* antiperovskite PbSr3O in Pm-3m, No. 221: WC (remark: doubtful) longitudinal speed of sound in a polycrystal 3.959 km/s, transverse speed of sound in a polycrystal 2.426 km/s, elastic Debye temperature 266.1 K
* Al2Mg in Fd-3m, No. 227: PET-OMAD-S (machine-learned potential) longitudinal speed of sound in a polycrystal 6.021 km/s, transverse speed of sound in a polycrystal 2.581 km/s, elastic Debye temperature 328.0 K
* rock salt SnSb in Fm-3m, No. 225: PET-OMat-S (machine-learned potential) longitudinal speed of sound in a polycrystal 3.478 km/s, transverse speed of sound in a polycrystal 1.933 km/s, elastic Debye temperature 207.4 K [measured: SnSb (rhombohedral, incommensurately modulated superlattice, R-3m): Debye temperature = 208 K (calorimetric, specific heat)]
* TiAlCaLaO6 in F-43m, No. 216: SevenNet-0 (machine-learned potential) longitudinal speed of sound in a polycrystal 7.866 km/s, transverse speed of sound in a polycrystal 4.421 km/s, elastic Debye temperature 651.5 K
* cubic Ag2O in Pn-3m, No. 224: DFT-PBE longitudinal speed of sound in a polycrystal 3.238 km/s, transverse speed of sound in a polycrystal 0.483 km/s, elastic Debye temperature 62.16 K [measured: Debye temperature = 90 K]
* NiCdO2 in Fd-3m, No. 227: MACE-MPA-0 (machine-learned potential) longitudinal speed of sound in a polycrystal 6.173 km/s, transverse speed of sound in a polycrystal 3.304 km/s, elastic Debye temperature 487.5 K
* AlRu in Pm-3m, No. 221, on the lattice of NiAl: SevenNet-l3i5 (machine-learned potential) longitudinal speed of sound in a polycrystal 7.276 km/s, transverse speed of sound in a polycrystal 3.634 km/s, elastic Debye temperature 529.9 K
* rock-salt SnTe in Fm-3m: DFT-PBE longitudinal speed of sound in a polycrystal 3.607 km/s, transverse speed of sound in a polycrystal 2.066 km/s, elastic Debye temperature 213.6 K [measured: longitudinal speed of sound = 3250 m/s (ultrasonic pulse echo), transverse speed of sound = 1838 m/s, or 1.838 km/s, Debye temperature = 132 K (cubic)]
* CuSe in F-43m: PET-OMat-S (machine-learned potential) longitudinal speed of sound in a polycrystal 3.811 km/s, transverse speed of sound in a polycrystal 1.244 km/s, elastic Debye temperature 153.5 K
* Al3PAs2 in Cc, No. 9: PET-OMAD-S (machine-learned potential) longitudinal speed of sound in a polycrystal 6.096 km/s, transverse speed of sound in a polycrystal 3.377 km/s, elastic Debye temperature 399.6 K
* W3Sb7 in Im-3m, No. 229: SevenNet-0 (machine-learned potential) longitudinal speed of sound in a polycrystal 3.945 km/s, transverse speed of sound in a polycrystal 1.713 km/s, elastic Debye temperature 204.4 K
* half-Heusler CoZrAs: MACE-MPA-0 (machine-learned potential) longitudinal speed of sound in a polycrystal 6.413 km/s, transverse speed of sound in a polycrystal 3.393 km/s, elastic Debye temperature 442.6 K